First-principles data

| Crystal | Symmetry | Case | Method | Remark | Result | observed |
|---|---|---|---|---|---|---|
| intermetallic Nb₈Mo₆IrRu | Fmmm | - | PBEsol | - | volume per atom 16.1 A^3/atom | - |
| Ag5Te2S | C2/c | - | r²SCAN | - | DOS within ~0.4 eV of E_F 0.394 states/eV per atom | - |
| potassium calcium bismuth iodide KCaBiI₆ | P312 | (112̄0) face, 3.9 Å thick film | PET-OMAD-S (machine-learned potential) | - | surface energy per unit area 0.16 J m⁻² | - |
| lead aluminum tantalum oxide Pb₂AlTaO₆ | R3̄ | neutral antisite tantalum on the lead sublattice, cell size N_atoms = 40 | PBEsol | doubtful | largest local spin magnetic moment μ_spin 0.917 μ_B | - |
| TiTa2W5 | I4/mmm | neutral Ti vacancy, 32-atom cell, from the pure elements | r²SCAN+SOC | doubtful: it includes the strain energy of another functional's geometry | E_f 4.32 eV | - |
| barium calcium iridium oxide Ba₃CaIr₂O₉ | P3̄m1 | - | r²SCAN | - | a-axis lattice constant 5.826 Å; unit-cell edge length c 7.164 Å | a = 5.83, c = 7.166 Å (polycrystal, powder X-ray diffraction) |
| CaBSi | P6̄m2 | - | r²SCAN-L | doubtful: it includes the strain energy of another functional's geometry | E_f -0.41 eV/atom | - |
| Ga₃N₂P | P3m1 | (112̄0) face, 8.5 Å thick film | HSE06 | doubtful: it includes the strain energy of another functional's geometry | surface energy per unit area 0.62 J m⁻² | - |
| intermetallic MgZnIn | P6̄m2 | - | PET-OMat-S (machine-learned potential) | without LO-TO splitting | maximum zone-center phonon frequency (no LO-TO splitting) 170 cm-1 | - |
| Pd6Cu2Ge | P-62m | (10-10) surface, 6.3 Å film | PBEsol | - | DOS within ~0.2 eV of E_F 0.620 states/eV per atom | - |
| bromine nitrate | P2₁2₁2₁ | sulfur on the oxygen site (site 2 of 3), 8.33% S doping | sX-LDA | - | calculated largest gap near E_F 3.271 eV; calculated electronic gap between occupied and empty levels 3.271 eV | - |
| potassium gold arsenide K₃Au₃As₂ | R3̄m | magnesium on the gold site, 1 in every 12 substituted | r²SCAN | - | calculated largest gap near E_F 1.193 eV; calculated electronic gap between occupied and empty levels 0.000 eV | - |
| InGa3P2As2 | P3m1 | neutral P vacancy (next to 1 Ga and 3 In), 32-atom cell, from the pure elements | PBEsol | - | E_f 2.13 eV | - |
| intermetallic ScZn₂ | P6/mmm | neutral antisite zinc on the scandium sublattice, Sc-rich environment, 36 atoms per supercell | r²SCAN | - | E_f 2.21 eV | - |
| Ba2SrAu3Zn6Ga3 | Fmm2 | - | HSE06 | - | calculated band-gap energy 0.00 eV | - |
| Ca2IrO4 | Cmmm | neutral Ca interstitial, 28-atom cell | r²SCAN | - | DOS within ~0.4 eV of E_F 0.379 states/eV per atom | - |